Computed values

Mn2Ni4CdGa in R-3m was studied in MACE-MPA-0 (machine-learned potential), where its bulk modulus B$_{0}$ equals 137 GPa.
Within PET-OMat-S (machine-learned potential), Hf3TiN2 in Cc is found to have a bulk modulus B$_{0}$ of 187 GPa.
Cd$_{2}$HgTe$_{3}$ in Imm2, #44 was studied in Stillinger-Weber (force field), where its bulk modulus B$_{0}$ equals 43 GPa.
Pt3Pd5 in Cmm2 was studied in EAM (force field), where its bulk modulus B$_{0}$ equals 256 GPa.
ordered Zr$_{0.5}$Ti$_{0.5}$O$_{2}$ in R$\bar{3}$m, #166 was studied in PBEsol, where its bulk modulus B$_{0}$ equals 261 GPa. In experiments on Zr0.5Ti0.5O2 (columbite-type (alpha-PbO2), disordered cations, Pbcn), the bulk modulus is 144 GPa (ceramic, 300 K, high-pressure x-ray diffraction).
Within PET-MAD-S 1.6 (machine-learned potential), Rb$_{4}$PCl in P$\bar{6}$m2, #187 is found to have a bulk modulus B$_{0}$ of 13 GPa.
Within PET-OMat-S (machine-learned potential), Hf$_{3}$Ge in Pm$\bar{3}$n, #223 (constrained to the Nb$_{3}$Ge lattice) is found to have a bulk modulus B$_{0}$ of 197 GPa.
Within r2SCAN, Zr2SiN4 in Fd-3m is found to have a bulk modulus B$_{0}$ of 241 GPa.
Within PBE, CaAl2Si2-type BaCd$_{2}$As$_{2}$ is found to have a bulk modulus B$_{0}$ of 44 GPa.
Within PBE, ordered Si$_{2.5}$Ge$_{0.5}$C$_{2}$ in I$\bar{4}$, #82 is found to have a bulk modulus B$_{0}$ of 167 GPa.
elpasolite Cs$_{2}$NaYF$_{6}$ was studied in PBE, where its bulk modulus B$_{0}$ equals 31 GPa.
Within rev-vdW-DF2, cubic LaH$_{2}$ is found to have a bulk modulus B$_{0}$ of 70 GPa. In experiments on it, the bulk modulus is 66.7 GPa (at room temperature, by high-pressure x-ray diffraction).
HgZn$_{2}$SeTe$_{2}$ in P3m1, #156 was studied in PET-OMat-S (machine-learned potential), where its bulk modulus B$_{0}$ equals 41 GPa.
Ta$_{2}$CS in R$\bar{3}$m, #166 was studied in PBE, where its bulk modulus B$_{0}$ equals 206 GPa.
Al$_{3}$PAs$_{2}$ in P3m1, #156 was studied in GFN1-xTB (tight binding), where its bulk modulus B$_{0}$ equals 68 GPa.
Within PET-OMat-S (machine-learned potential), Zr$_{2}$TiN$_{3}$ in Immm, #71 is found to have a bulk modulus B$_{0}$ of 240 GPa.
Within PBE+D3(BJ), CaMg$_{2}$Sb$_{2}$ in P$\bar{3}$m1, #164 is found to have a bulk modulus B$_{0}$ of 45 GPa.
Within optB88-vdW, anti-NiAs-type NbN is found to have a bulk modulus B$_{0}$ of 309 GPa. As measured, NbN (hexagonal epsilon-NbN, P63/mmc) has a bulk modulus of 373.3 GPa (ceramic, 300 K, ultrasonic interferometry).
Within PET-OMat-S (machine-learned potential), Sn$_{3}$Ge$_{2}$C in Imm2, #44 is found to have a bulk modulus B$_{0}$ of 57 GPa.
Within PET-OMat-S (machine-learned potential), InGa$_{2}$Al$_{2}$Sb$_{5}$ in R3m, #160 is found to have a bulk modulus B$_{0}$ of 43 GPa.
In4As3P in P-43m was studied in MACE-MPA-0 (machine-learned potential), where its bulk modulus B$_{0}$ equals 57 GPa.
Within PET-MAD-S 1.6 (machine-learned potential), Cd$_{3}$SeTe$_{2}$ in Imm2, #44 is found to have a bulk modulus B$_{0}$ of 40 GPa.
Ba$_{2}$LaNbO$_{6}$ in C2/m, #12 was studied in r²SCAN+rVV10, where its bulk modulus B$_{0}$ equals 133 GPa.
Within MACE-MPA-0 (machine-learned potential), ordered Ti$_{0.5}$Hf$_{0.5}$Si$_{2}$ in F222, #22 is found to have a bulk modulus B$_{0}$ of 154 GPa.
Within PET-OMat-S (machine-learned potential), W$_{3}$Ag in P2/m, #10 is found to have a bulk modulus B$_{0}$ of 228 GPa.
Within PET-OMat-S (machine-learned potential), Sn in P63/mmc is found to have a bulk modulus B$_{0}$ of 35 GPa. Experimentally, Sn (I41/amd) has a bulk modulus of 54.2 GPa (isothermal).
B2 TiNi was studied in PET-OMat-S (machine-learned potential), where its bulk modulus B$_{0}$ equals 154 GPa. As measured, it has a bulk modulus of 140 GPa (B2).
BaSrRu$_{2}$O$_{6}$ in Amm2, #38 was studied in SevenNet-l3i5 (machine-learned potential), where its bulk modulus B$_{0}$ equals 138 GPa.
HfRh$_{3}$ in Pm$\bar{3}$m, #221 was studied in PBE, where its bulk modulus B$_{0}$ equals 218 GPa.
Within MACE-MPA-0+D3(BJ) (machine-learned potential), NaBiTi$_{2}$O$_{6}$ in P4mm, #99 (remark: doubtful: it relaxed to a cell whose proportions differ from the given one's by over 8%) is found to have a bulk modulus B$_{0}$ of 73 GPa.
rock-salt ScS in Fm-3m was studied in r2SCAN, where its bulk modulus B$_{0}$ equals 106 GPa.
Within MACE-MPA-0 (machine-learned potential), Hg$_{7}$SSe$_{6}$ in Imm2, #44 is found to have a bulk modulus B$_{0}$ of 40 GPa.